First-principles data

Calculations on CrGaB2O6 [No. 148] (+0.75% uniaxial strain along [0001]) with rSCAN yield a magnetic moment per atom of 0.30 μ_B/atom. With HSE06 hybrid DFT, we obtain for rhombohedral LaAlO3 [No. 167] (+1.5% shear strain between [0001] and [11-20]) a calculated energy band gap of 5.07 eV. In experiments on unstrained LaAlO3 (R-3c), the band gap is 5.6 eV (single crystal, optical measurement). With GGA-PBEsol, we obtain for MnPd11 [No. 71] (spins alternating (110) planes) a calculated energy band gap of 0.00 eV. Calculations on MnCo2Pt5Ni2 [No. 10] with SevenNet-0 (machine-learned potential) yield a bulk modulus of 184 GPa.